Yb2Co12P7 (P-6): calculated and measured properties

Volume. Calculations give 11.72 Å³/atom with r²SCAN. Measurements give 12.04 Å³/atom (diffraction).